DFT (r2SCAN) gives KMnVF₆ in P312, no. 149 a largest spin moment on one atom of 4.609 μB.

DFT (PBEsol) predicts that In₄AlP₄Sb in Imm2, no. 44 (under 4 GPa) has a computed smallest direct gap of 0.525 eV.

DFT (r2SCAN) predicts that Y₂NiAl₄Ge₂ in I4/mmm, no. 139 (-3.6% biaxial strain parallel to (110)) has a volume of 17.3 Å³ per atom.

DFT (r2SCAN) gives 15R-SiC in R3m, no. 160 (under uniaxial strain of +1.6% in the [1-100] direction) a volume of 10.4 Å³ per atom. In experiments on unstrained SiC (P3m1), the volume is 10.34 Å³/atom (diffraction).

vdW-DF-cx predicts that CaZn in Pm-3m has a density of states within about 0.2 eV of the Fermi level of 0.610 states/eV per atom, a mean Fermi velocity of 6.555 10⁵ m/s, a shear modulus (Hill average) of 20.59 GPa, a Young's modulus (Hill average) of 54.35 GPa, an elastic constant C11 of 61.89 GPa and an elastic constant C12 of 44.54 GPa.

r2SCAN+D3(BJ) predicts that HfTaNb₂S₈ in C2/m, no. 12 (+3% biaxial strain parallel to (100)) has a lattice constant a of 13.09 Å, a lattice constant b of 3.533 Å, a lattice constant c of 12.24 Å, a density of 5.305 g/cm³, a mean distance to the nearest neighbour of 2.484 Å and a shortest distance from S to its first shell of neighbours of 2.434 Å.

DFT (PBEsol) predicts that MgLaAgSn₂ in I-4m2, no. 119 has a volume of 24.7 Å³ per atom.

r2SCAN+D3(BJ) gives HfS₃ in Cmcm, no. 63 a volume of 20.7 Å³ per atom.

BEEF-vdW predicts that Fe₃Ir₅ in P2/m, no. 10 has a density of states within about 0.4 eV of the Fermi level of 0.988 states/eV per atom and a largest spin moment on one atom of 2.355 μB.

DFT-LDA gives C₈H₁₀S₄ in P2₁, no. 4 (remark: doubtful: it includes the strain energy of another functional's geometry) a formation energy of -0.12 eV per atom.

DFT (PBEsol) predicts that ScC₂ in C2/m, no. 12 has a formation energy of -0.33 eV per atom.

HSE06+BSE gives Cs₂InCl₅ in P4/mmm, no. 123 (under uniaxial strain of +1% in the [100] direction) a binding energy of the lowest direct exciton of 1.375 eV and a refractive index at 589 nm with excitons of 1.785.

DFT (PBEsol) gives HfCrAl6 in P4/mmm a net magnetic moment of 0.19 μB per atom.

PET-OMat-S (machine-learned potential) predicts that TaOsAgO₆ in P312, no. 149 (-2% biaxial strain parallel to (0001)) has an energy relative to the unstrained cell of 7.633 meV/atom and a mean in-plane stress, positive in tension of -4.594 GPa.

DFT (PBEsol) predicts that In8Al in I4/mmm (remark: doubtful) has a density of states within about 0.2 eV of the Fermi level of 0.489 states/eV per atom.

hybrid DFT (HSE06) gives NbWMn₂ in Pm-3m, no. 221 (remark: doubtful: it includes the strain energy of another functional's geometry) an energy relative to the Fm-3m order of 4.018 meV/atom.

MACE-MPA-0 (machine-learned potential) predicts that Cu₂Se₃ in Cmcm, no. 63 (remark: doubtful: it includes the strain energy of another functional's geometry) has a formation energy of -0.02 eV per atom.

EAM (force field) gives Cu₇Ag₂ in P-31m, no. 162 a volume of 13.4 Å³ per atom.

DFT-LDA predicts that ZrSeTe in P2₁/m, no. 11 has a density of states within about 0.2 eV of the Fermi level of 0.188 states/eV per atom.

DD-PBE0 predicts that ordered Ga₀.₂Al₀.₈N in Imm2, no. 44 has a computed smallest direct gap of 4.811 eV.

TM predicts that La₂Ni₂O₅ in C2/c, no. 15 (under 6 GPa) has a net magnetic moment of 0.21 μB per atom.

LDA (VWN) gives BeCdHgSe₃ in P3m1, no. 156 (at the lattice parameters of BeCdHgS₃) a computed band gap of 0.35 eV.

MS-PBEl gives V2MoAl in P42/mmc a computed band gap of 0.00 eV.

DFT (r2SCAN) gives Pt3Co4Ge4 in P3m1 a density of 11.89 g/cm³, a mean distance to the nearest neighbour of 2.412 Å, a lattice constant a of 3.991 Å, a lattice constant c of 11.26 Å and a mean distance from the Co site to its first shell of neighbours of 2.600 Å.

HSE06+D3 predicts that C₅H₈O₃S₂ in P2₁/c, no. 14 has a computed band gap of 4.18 eV.

MACE-MPA-0 (machine-learned potential) gives Au₈In₂SnPbSb₄ in Cmmm, no. 65 (strained +1.5% in shear between [100] and [010]) an energy relative to the unstrained cell of 0.034 meV/atom and a shear stress of 0.030 GPa.

LDA (VWN) gives MnCr₆Al₆ in Immm, no. 71 (at the lattice parameters of MnCr₆Ga₆) (remark: doubtful) a spin polarisation near the Fermi level of 7.32 %.

GW (G₀W₀@HSE06) gives ordered Hg₀.₇₅Cd₀.₂₅S in P-43m, no. 215 an onset of strong absorption (10 per μm) of 1.977 eV, a reflectance at 589 nm of 22.91 %, a refractive index at 589 nm of 2.732, an extinction coefficient at 589 nm of 0.497, a refractive index at 193 nm of 2.529 and an extinction coefficient at 193 nm of 1.160.

DFT (r2SCAN) gives FePtNi₂Si₅ in Imm2, no. 44 (remark: doubtful) a volume of 13.5 Å³ per atom.

HSE12s+SOC gives Al₃Sb₂Se in Immm, no. 71 a computed band gap of 0.00 eV.

DFT (PBEsol) predicts that CsIn₄I₅ in R-3m, no. 166 (remark: without LO-TO splitting) has a highest zone-center phonon frequency of 95 cm⁻¹.

PET-OMAD-S (machine-learned potential) predicts that ZrTaAl in P6₃/mmc, no. 194 has a lowest optical phonon at the zone centre (negative if imaginary) of 82.64 cm⁻¹.